[DFT (PBEsol)] Ga2Te2S (Cc): average electron effective mass = 0.37 m0
[DFT (PBEsol)] Ba4Au (Pm-3m): Drude ħω_p (rms average over x, y and z) = 1.966 eV, direction-averaged resistivity scaling figure of merit (ρ0λ) = 50.17 10⁻¹⁶ Ω m², Poisson's ratio (Hill) = 0.274, polycrystalline P-wave velocity = 2.438 km s⁻¹, polycrystalline shear wave velocity = 1.360 km s⁻¹, θD^el = 120.3 K
[hybrid DFT (HSE06)] KLaSn2O6 (Imm2): formation energy per atom = -2.14 eV/atom
[rVV10] GeSb4Se7 (P-3m1), +4.5% shear strain between [1-100] and [0001]: strain energy = 5.221 meV atom⁻¹, shear stress τ = 1.377 GPa
[rev-vdW-DF2] cinnabar (HgS), under biaxial strain of -3% in the (10-10) plane: mean atomic volume = 23.8 Å3/atom [measured: unstrained HgS (P3221): volume = 23.55 Å³/atom (diffraction)]
[DFT (PBEsol)] CaZnSi2N4 (I-4) (remark: doubtful): hole effective mass (harmonic mean over directions) = 3.065 m0
[SOGGA] RuPdSi (F-43m): elastic stiffness constant C44 = 44.15 GPa, Poisson's ratio (Hill) = 0.356, polycrystalline P-wave velocity = 5.910 km s⁻¹, polycrystalline shear wave velocity = 2.791 km s⁻¹, θD^el = 383.5 K
[PET-MAD-S 1.6 (machine-learned potential)] NaLaOsH6 (F-43m): min. optical phonon freq. at Γ (imag. as negative) = 133.7 cm⁻¹
[PET-MAD-S 1.6 (machine-learned potential)] ScAuAg (I4mm), [110] axis strained uniaxially by -1%: mean atomic volume = 18.4 Å3/atom
[MACE-MPA-0 (machine-learned potential)] NaLiTeO4 (I-4) (remark: doubtful: it relaxed to a cell whose proportions differ from the given one's by over 8%): G_VRH = 12.23 GPa, E_VRH = 32.39 GPa, elastic stiffness constant C11 = 54.76 GPa, elastic stiffness constant C12 = 22.56 GPa, elastic stiffness constant C13 = 25.23 GPa, elastic stiffness constant C33 = 31.67 GPa
[MACE-MPA-0 (machine-learned potential)] HInSe2 (R3m) (remark: without LO-TO splitting): top zone-centre optical mode = 1919 cm⁻¹
[DFT (PBEsol)] thortveitite-type Sc2Si2O7, [001] axis strained uniaxially by -0.5%: static relative permittivity = 10.5